Compound & Symmetry & Case & Theory & Remark & Result & experimental value \\
\hline
Ti$_4$W & P2$_1$/m & (001) facet, 6.9-Å-thick slab & HSE06 & doubtful: it includes the strain energy of another functional's geometry & γ$_{surf}$ 2.08 J/m2 & - \\
RuNi$_2$Cu & R3m & (11$\bar{2}$0) facet, 3.8-Å-thick slab & PBEsol & doubtful & electronic DOS in a window of about ±0.2 eV centered on the Fermi energy 1.526 states/eV per atom & - \\
Sc$_3$NiAl$_3$Si$_2$ & P$\bar{6}$2m & (10$\bar{1}$0) facet, 22.7-Å-thick slab & vdW-DF2 & doubtful: it includes the strain energy of another functional's geometry & γ$_{surf}$ 1.04 J/m2 & - \\
Ca2LaZn2Ga2 & R-3m & (11-20) surface, 4.4 Å film & PBEsol & - & electronic DOS in a window of about ±0.2 eV centered on the Fermi energy 0.770 states/eV per atom & - \\
TaMnPt$_2$ & P4/mmm & neutral Mn vacancy ($\mathrm{V_{Mn}}$), 32-atom host supercell & PBEsol & - & electronic DOS in a window of about ±0.4 eV centered on the Fermi energy 0.509 states/eV per atom; spin polarisation in the vicinity of the Fermi level -37.89 %; total spin moment m$_s$ of the cell 12.11 Bohr magnetons; largest on-site spin moment 2.293 Bohr magnetons & - \\
Mn$_3$SnC & Cmcm & - & HSE06 & doubtful: it relaxed to a cell whose proportions differ from the given one's by over 8% & electronic DOS in a window of about ±0.4 eV centered on the Fermi energy 0.223 states/eV per atom; spin polarisation in the vicinity of the Fermi level 14.74 %; largest on-site spin moment 3.914 Bohr magnetons & Mn3SnC (cubic antiperovskite, Pm-3m): ordered moment 2.3 μB (for Mn, 6 K, neutron powder diffraction) \\
Sn$_2$Si$_6$C$_7$Ge & Cm & As replacing C ($\mathrm{As_{C}}$) (site 2 of 7), 1/14 substitution & rev-vdW-DF2 & - & electronic DOS in a window of about ±0.4 eV centered on the Fermi energy 0.108 states/eV per atom & - \\
cubic boron monophosphide & - & Cu atom occupying a B lattice site, 6.25% Cu & r2SCAN & doubtful: the moment doesn't fit the electron count, so bands are partly filled on this k-mesh & total spin moment m$_s$ of the cell 0.717 Bohr magnetons; largest on-site spin moment 0.133 Bohr magnetons & - \\
Ge$_9$Si$_5$ & Imm2 & Al replacing Ge ($\mathrm{Al_{Ge}}$) (site 1 of 9), 1/18 substitution & HSE06 & doubtful: it includes the strain energy of another functional's geometry & substitutional energy 0.73 eV & - \\
tetragonal yttrium dicarbide & - & Cl replacing C ($\mathrm{Cl_{C}}$), 1/16 substitution & r2SCAN+SOC & - & electronic DOS in a window of about ±0.4 eV centered on the Fermi energy 0.240 states/eV per atom & - \\
AuAgCuIn$_3$ & C2/m & neutral Au on the Ag site ($\mathrm{Au_{Ag}}$), 36-atom host supercell, chemical potentials taken from the elemental phases & r2SCAN+rVV10 & - & defect formation enthalpy ΔH$_f$ -0.35 eV & - \\
LaYCu$_2$Si$_2$ & P$\bar{3}$m1 & - & PET-OMat-S (machine-learned potential) & - & frequency of the lowest Γ-point optical mode (negative values denote imaginary frequencies) 71.01 cm⁻¹ & - \\